{"compound": "Sn2Y", "space_group": "P6/mmm", "method": "hybrid DFT (HSE06)", "remark": "doubtful: it includes the strain energy of another functional's geometry", "formation energy from the elements [eV per atom]": -0.38, "experimental value": "Sn2Y (Cmcm): formation enthalpy = -194.5 kJ/mol (direct isoperibol calorimetry)"}
{"compound": "Cr3Fe", "space_group": "P63/mmc", "method": "vdW-DF-cx", "remark": "doubtful: it includes the strain energy of another functional's geometry", "formation energy from the elements [eV per atom]": 0.28}
{"compound": "Sc3As2Se", "space_group": "P63/mmc", "method": "SCAN+rVV10", "remark": "doubtful: it includes the strain energy of another functional's geometry", "formation energy from the elements [eV per atom]": -1.69}
{"compound": "C15H10O2", "space_group": "P-1", "method": "rVV10", "formation energy from the elements [eV per atom]": -0.23}
{"compound": "SrTiF6", "space_group": "R-3m", "method": "BLYP", "remark": "doubtful: it includes the strain energy of another functional's geometry", "formation energy from the elements [eV per atom]": -3.82}
{"compound": "ZnIrY2", "space_group": "P4/mmm", "method": "SevenNet-l3i5 (machine-learned potential)", "formation energy from the elements [eV per atom]": -0.68}
{"compound": "Al2Ni3PdHf2", "space_group": "P3m1", "method": "DFT (r2SCAN)", "formation energy from the elements [eV per atom]": -0.70}
{"compound": "InSnCu2", "space_group": "P-3m1", "system": "P-3m1 order with 75% unlike pairs", "method": "DFT (r2SCAN)", "formation energy from the elements [eV per atom]": 0.00}
{"compound": "Pd4Mn", "space_group": "P-1", "method": "PET-OMat-S (machine-learned potential)", "formation energy from the elements [eV per atom]": -0.19}
{"compound": "Pt9Pd3Sc2Mg2", "space_group": "Cm", "system": "Cm-type order, 33% pairs of dissimilar atoms", "method": "DFT-PBEsol", "formation energy from the elements [eV per atom]": -0.78}
{"compound": "C5H8Te3", "space_group": "C2/c", "method": "DFT (LDA)", "remark": "doubtful: it includes the strain energy of another functional's geometry", "formation energy from the elements [eV per atom]": 0.12}
{"compound": "Cu2CaAsSb", "space_group": "P3m1", "method": "PET-OMat-S (machine-learned potential)", "formation energy from the elements [eV per atom]": -0.35}
{"compound": "Rh3Cu7", "space_group": "Cm", "method": "hybrid DFT (HSE06)", "remark": "doubtful: it includes the strain energy of another functional's geometry", "formation energy from the elements [eV per atom]": 0.04}
{"compound": "Os3YB2", "space_group": "P6/mmm", "method": "DFT (r2SCAN)", "formation energy from the elements [eV per atom]": -0.38}
{"compound": "Cu2Li2O3", "space_group": "I41/amd", "method": "DFT-PBEsol", "formation energy from the elements [eV per atom]": -1.01}
{"compound": "NiCo6Fe2Y3", "space_group": "R-3m", "method": "PET-OMat-S (machine-learned potential)", "formation energy from the elements [eV per atom]": -0.19}
{"compound": "Ru5WSi4", "space_group": "P4/mmm", "method": "MS-B86bl", "formation energy from the elements [eV per atom]": -0.57}
{"compound": "BaCaRu2O6", "space_group": "P3m1", "method": "DFT-PBEsol", "formation energy from the elements [eV per atom]": -1.85}
{"compound": "VSSe", "space_group": "Cm", "method": "rev-vdW-DF2", "formation energy from the elements [eV per atom]": -0.88}
{"compound": "WV2TaTe8", "space_group": "Imm2", "method": "rVV10", "formation energy from the elements [eV per atom]": -0.16}
{"compound": "CsRbLi2Cd2Te4", "space_group": "C222", "method": "DFT-PBEsol", "formation energy from the elements [eV per atom]": -0.87}
{"compound": "CuAs3O8", "space_group": "C2/m", "method": "DFT (r2SCAN)", "formation energy from the elements [eV per atom]": -1.11}
{"compound": "Nb3TiTa2C6", "space_group": "P3m1", "method": "hybrid DFT (HSE06)", "remark": "doubtful: it includes the strain energy of another functional's geometry", "formation energy from the elements [eV per atom]": -0.15}
{"compound": "YLu2Au3", "space_group": "P4/mmm", "method": "PET-OMAD-S (machine-learned potential)", "formation energy from the elements [eV per atom]": -0.86}
{"compound": "GaCdSbTe", "space_group": "R3m", "method": "PET-OMAD-S (machine-learned potential)", "formation energy from the elements [eV per atom]": -0.23}
{"compound": "Al2W3O12", "space_group": "Pbcn", "method": "DFT (r2SCAN)", "formation energy from the elements [eV per atom]": -2.60}
{"compound": "AgLi2NaI4", "space_group": "Ama2", "method": "DFT (r2SCAN)", "formation energy from the elements [eV per atom]": -1.24}
{"compound": "Ga6Cs", "space_group": "Pm-3m", "method": "DFT (r2SCAN)", "formation energy from the elements [eV per atom]": -0.07}
{"compound": "K6SrF8", "space_group": "R-3", "method": "DFT (r2SCAN)", "formation energy from the elements [eV per atom]": -3.09}
{"compound": "Ba2CaOsO6", "space_group": "I4/m", "method": "DFT-PBEsol", "remark": "not the ground state", "formation energy from the elements [eV per atom]": -2.38}
{"compound": "C5H10N2Te2", "space_group": "C2/c", "method": "rVV10", "formation energy from the elements [eV per atom]": 0.02}
{"compound": "ZnPtCoO4", "space_group": "Imma", "method": "BEEF-vdW", "remark": "doubtful: it includes the strain energy of another functional's geometry", "formation energy from the elements [eV per atom]": -0.84}